Crystal	Space group	Case	lab value	Theory	Remark	Result
strontium ruthenium phosphide (SrRuP)	P4/nmm, #129	under biaxial strain of -2.4% in the (001) plane, other dimensions fixed	-	SevenNet-0 (machine-learned potential)	without LO-TO splitting	ω<sub>max</sub>(Γ) 355 cm^-1
strontium hafnium copper arsenide (SrHfCuAs<sub>2</sub>)	I-4m2, #119	-	-	PBEsol	-	formation energy -0.8 eV atom⁻¹
ScAgSiSn	Pmmm, #47	-	-	PBEsol	-	compression modulus 92 GPa
Ti2VC3	Immm	-	-	PBEsol	-	resistivity ρ at 300 K 24 μΩ·cm
NbNO	I4<sub>1</sub>md, #109	-	NbNO (P21/c): volume = 10.65 Å³/atom (diffraction)	r2SCAN+rVV10	-	V/N 13 Å^3/atom
Ca<sub>4</sub>Cu<sub>4</sub>Sb<sub>3</sub>As	I4mm, #107	-	-	PBEsol	-	V/N 21 Å^3/atom
Ba<sub>3</sub>BeN<sub>2</sub>O	P4/mmm, #123	-	-	PBEsol	-	average electron effective mass 0.49 m_e
hcp Al	P6<sub>3</sub>/mmc, #194	[0001] axis strained uniaxially by -0.8%	unstrained Al (fcc, Fm-3m): density = 2.702 g/cm³ (293 K)	r2SCAN	-	cell parameter a 2.829 Å; c lattice constant 4.602 Å; ρ<sub>calc</sub> 2.809 g cm⁻³; average nearest-neighbor distance 2.822 Å; shortest bond length from Al to its first coordination sphere 2.822 Å; longest Al bond length in the first coordination shell 2.829 Å
BePb<sub>3</sub>STe<sub>3</sub>	R3m, #160	-	-	PET-OMat-S (machine-learned potential)	-	V/N 35 Å^3/atom
intermetallic Hf<sub>2</sub>RhAu<sub>3</sub>	P4mm, #99	-	-	r2SCAN-L	-	mean density of states in a window of roughly ±0.2 eV centred on E<sub>F</sub> 0.451 states/eV per atom
Pt4VMnHf2	Cmmm	keeping the Mo2MnVPt4 lattice	-	PET-OMat-S (machine-learned potential)	without LO-TO splitting	ω<sub>max</sub>(Γ) 274 cm^-1
aluminum nitride (AlN)	Fm-3m, #225	[111] axis strained uniaxially by -1.6%	AlN (F-43m): smallest direct gap = 5.93 eV (film, spectroscopic ellipsometry)	PBE0	-	calculated min. direct gap 8.065 eV
intermetallic RuPtCuAl	F-43m, #216	-	-	r2SCAN	-	V/N 13 Å^3/atom
barium palladium telluride (BaPdTe)	P-6m2, #187	-	-	rev-vdW-DF2	-	elastic constant C<sub>33</sub> 71.54 GPa; elastic constant C<sub>44</sub> 24.31 GPa; polycrystalline Poisson's ratio ν (Hill average) 0.301; polycrystalline P-wave velocity 3.516 km s⁻¹; polycrystalline transverse sound velocity 1.877 km s⁻¹; θ<sub>D</sub> from elastic constants 200.9 K
Zn2SeTe	P3m1	at 1 GPa	-	PBEsol	-	V/N 25 Å^3/atom
PbPtO4	I41md	-	-	r2SCAN-L	doubtful	harmonic mean of the directional hole effective masses 2.504 m_e